Simulation summary

Formula; Symmetry; Case; Method; Result; experiment
theta-aluminum(III) oxide; -; +1% biaxial strain in the (001) plane; PET-OMAD-S+D3(BJ) (machine-learned potential); lowest optical-branch frequency at the BZ center (negative for an imaginary mode) 191.8 cm⁻¹; -
MnO3P; C2/m, no. 12; -; HSE; computed energy gap 4.51 eV; -
B-diniobium pentoxide; -; -; DFT-LDA; computed smallest direct gap 2.712 eV; Nb2O5 (orthorhombic T-phase, Pbam): band gap 3.42 eV (powder, UV-vis spectroscopy)
AlInO3; Pm-3m, no. 221; -; GGA-PBEsol; "density of states N(E) averaged over approximately EF ± 0.2 eV 0.260 states/eV per atom; modulus of rigidity (Hill average) 89.55 GPa; polycrystalline Young's modulus (Hill) 233.0 GPa; second-order elastic constant C11 298.4 GPa; second-order elastic constant C12 143.9 GPa; second-order elastic constant C44 98.82 GPa"; -
layered lithium nickel dioxide; -; +3.6% biaxial strain in the (0001) plane; WC; "density of states N(E) averaged over approximately EF ± 0.2 eV 0.568 states/eV per atom; mean Fermi speed 1.537 10⁵ m/s; degree of spin polarisation around EF 99.92 %; largest atomic spin magnetic moment 0.768 Bohr magnetons"; -
AlInN2; Cm, no. 8; -1.5% uniaxial strain along [100]; MACE-MPA-0+D3(BJ) (machine-learned potential); "total energy per atom referenced to zero strain 1.894 meV atom⁻¹; σ (uniaxial, tension positive) -3.167 GPa"; -
MoO4W; -; freestanding sheet; PBE0@PBE; computed smallest direct gap 3.246 eV; -
AlB2-type niobium diboride; P6/mmm, no. 191; -1% uniaxial strain along [0001]; rev-vdW-DF2; "density of states N(E) averaged over approximately EF ± 0.2 eV 0.328 states/eV per atom; mean Fermi speed 8.373 10⁵ m/s"; -